Simulation summary

formula	symmetry	system	theory	remark	result	lab value
Pb2GeSi3C3Sn3	Cm	-	r2SCAN	-	mean atomic volume 21.5 A^3/atom	-
ordered Sn0.25Ge0.5Si0.25O2	Cmmm	neutral O vacancy (next to 1 Ge, 1 Si and 1 Sn), 24-atom supercell, referenced to the pure elements	MACE-MPA-0 (machine-learned potential)	-	formation energy 4.59 eV	-
CdZn2SSe2(010) slab	Cm	6.1 Å thick film	HSE06+D3(BJ)	-	calculated band gap Eg 2.83 eV	-
ordered In0.5Ga0.5As0.5Sb0.5	R3m	-	WC	-	density of states within about 0.2 eV of the Fermi energy 0.092 states/eV per atom	-
MgHgZnTe3	P3m1	-	PBEsol	-	enthalpy of formation -0.43 eV/atom	-
wurtzite InP	P63mc	(10-10) surface, 3.6 Å film	PBE	-	CBM depth below vacuum 3.61 eV	InP (zincblende, F-43m): electron affinity 4.35 eV (300 K)
ZrAg	R-3m	-	r2SCAN	-	density of states within about 0.4 eV of the Fermi energy 0.916 states/eV per atom	-
SnSb(100) slab	I-4m2	6.0 Å thick film	MACE-MPA-0 (machine-learned potential)	-	surface energy per unit area 0.24 J/m²	-
CaCu5-type YNi5	-	-	PBEsol	-	cell length a 4.806 angstrom; lattice parameter c 3.900 angstrom	a = 4.891, c = 3.961 Å (CaCu5 type)
Sb6STe8	C2/m	nanosheet, 2-layer slab	PBE+D3(BJ)	-	CBM depth below vacuum 4.32 eV	-
Mo	-	slab model of the (111) surface, t ≈ 13 Å, outermost Mo atoms replaced with Au	MS2	-	WF 4.74 eV	-
kyawthuite (BiSbO4)	-	Pb dopant on a Bi site, 25% Pb-doped	r2SCAN	-	total magnetic moment per cell 1 μ_B; maximum spin magnetic moment on a single atom 0.245 μ_B	-
rhombohedral MoS2	-	nanosheet, 2-layer slab	HSE06	doubtful: the step to a band edge, which was taken from another method's bands, may not hold here	calculated band gap Eg 1.80 eV	-
ordered Na0.5Li0.5Ta0.5Nb0.5O3	R3	-	PBEsol	-	cell length a 5.341 angstrom; lattice parameter c 13.77 angstrom	-
Zr4CN3	Pm-3m	Pb dopant on a Zr site (next to 2 C and 4 N), 25% Pb-doped	PBEsol	-	cell length a 4.694 angstrom; average distance from the impurity site to the 6 nearest atoms 2.347 angstrom; lattice volume change on a per-atom basis 7.565 %	-
Ge5As3	Pm-3m	neutral Ge vacancy (next to 6 Ge), 32-atom host supercell, Ge-rich regime	PET-OMAD-S (machine-learned potential)	-	formation energy 0.73 eV	-
ordered Al0.25Ga0.75As0.5P0.5	Cmm2	-	PBEsol	-	ρ 4.340 g/cm^3; avg. NN distance rNN 2.391 angstrom; cell length a 7.850 angstrom; lattice parameter b 7.855 angstrom; lattice parameter c 5.559 angstrom; mean interatomic distance between phosphorus and its 4 nearest neighbouring atoms 2.376 angstrom	-
SnSSe	Cm	As dopant on a Se site (site 3 of 3), 25% As-doped	PBE	-	cell length a 13.02 angstrom; lattice parameter b 7.435 angstrom; lattice parameter c 7.731 angstrom; average distance from the impurity site to the 3 nearest atoms 2.758 angstrom; lattice volume change on a per-atom basis -0.896 %	-
ZrNbC2(11-20) slab	R-3m	9.7 Å thick film	SevenNet-l3i5 (machine-learned potential)	-	surface energy per unit area 2.56 J/m²	-
CoAl3(110) slab	P4/mmm	5.8 Å thick film	PBE	-	WF 4.45 eV	-
Mg3Zn2HgO6	C2	-	PBEsol	-	average electron effective mass 0.21 m₀	-
Mn2V2O7	C2/m	-	PBEsol	-	maximum spin magnetic moment on a single atom 3.680 μ_B	Mn2V2O7 (alpha, triclinic, P-1): ordered moment 5.19 μB (single crystal, for Mn, 4 K, single-crystal neutron diffraction refinement)
CoAg(10-10) slab	R-3m	4.6 Å thick film	PBEsol	-	magnetization M 0.90 Bohr magnetons per atom	-
rhombohedral CrBr3	-	-	SCAN	-	magnetization M 0.75 Bohr magnetons per atom	saturation moment per atom 0.75 μB
ScInAl2O6	R3	-	SevenNet-l3i5 (machine-learned potential)	-	speed of sound (shear waves, polycrystal) 4.293 km s⁻¹; elastic-constant Debye temperature TD 653.9 K	-
NaBi	P4/mmm	-	optB88-vdW	-	density of states within about 0.2 eV of the Fermi energy 0.393 states/eV per atom; Fermi-surface average of vF 10.17 10⁵ m/s	-
Al6As5Sb	P3m1	Ge dopant on an As site (site 2 of 5), 20% Ge-doped	r²SCAN0	doubtful	total magnetic moment per cell 0.250 μ_B; maximum spin magnetic moment on a single atom 0.105 μ_B	-
rhombohedral In2O3	-	-	PBE	-	calculated smallest valence-to-conduction band gap at the same k-point 1.467 eV	In2O3 (cubic, Ia-3): band gap 2.8 eV
SnS2(110) slab	I-42d	9.7 Å thick film	HSE06@PBE	-	calculated band gap Eg 2.67 eV	bulk SnS2 (hexagonal, P-3m1): band gap 2.3 eV
Rh2Sn(010) slab	Pnma	4.2 Å thick film	revPBE	doubtful: it includes the strain energy of another functional's geometry	surface energy per unit area 1.19 J/m²	-
ordered Hf0.5Ti0.5O2	P21212	-	r2SCAN	-	cell length a 4.699 angstrom; lattice parameter b 5.081 angstrom; lattice parameter c 5.624 angstrom	-
ordered In0.5Ga0.5AlO3	R3	neutral In vacancy, 40-atom supercell, referenced to the pure elements	PBE	-	formation energy 7.37 eV	-